With DFT (PBE), we obtain for trigonal Ga$_{3}$Al$_{3}$As$_{5}$P [P3m1] an electron band mass of 0.09 m_0.
As measured, CuBr (F-43m) has an electron mass of 0.21 m_e (quoted handbook value). With r2SCAN meta-GGA, we obtain for gamma-cuprous bromide [F$\bar{4}$3m] an electron band mass of 0.19 m_0.
With DFT-LDA, we obtain for MgZn3O4 [P3m1] (-0.8% uniaxial strain along [1-100]) an electron band mass of 0.21 m_0.
With DFT (PBE), we obtain for hexagonal CaHgSnSe$_{3}$ [P$\bar{6}$] (constrained to the CaHgGeSe$_{3}$ lattice) (remark: doubtful: the gap is so narrow that the bands may be inverted) an electron band mass of 2.12 m_0.
Calculations on Ga4TeSe2S [P3m1] with PBE+D3(BJ) yield an electron band mass of 0.12 m_0.
Calculations on Al2GaInO6 [#8] with DFT (PBEsol) yield an electron band mass of 0.29 m_0.
Calculations on monoclinic Al$_{8}$Te$_{2}$Se$_{5}$S [Pm] (ε_[100] = +3%, uniaxial) with PBE+D3(BJ) yield an electron band mass of 0.44 m_0.
With DFT-LDA, we obtain for trigonal GaAlAs$_{2}$ [P3m1] an electron band mass of 0.08 m_0.
Calculations on monoclinic SnSi$_{5}$Ge$_{6}$ [Pm] with r2SCAN meta-GGA yield an electron band mass of 0.28 m_0.
Calculations on trigonal K$_{2}$Sn$_{2}$Si$_{2}$O$_{7}$ [P$\bar{3}$m1] with DFT (PBE) yield an electron band mass of 0.55 m_0.
Calculations on tetragonal Y$_{2}$ScAlO$_{6}$ [P4/mmm] with DFT (PBE) yield an electron band mass of 0.50 m_0.
With DFT (PBE), we obtain for orthorhombic bismuth selenoiodide (BiSeI) [Pnma] an electron band mass of 0.28 m_0.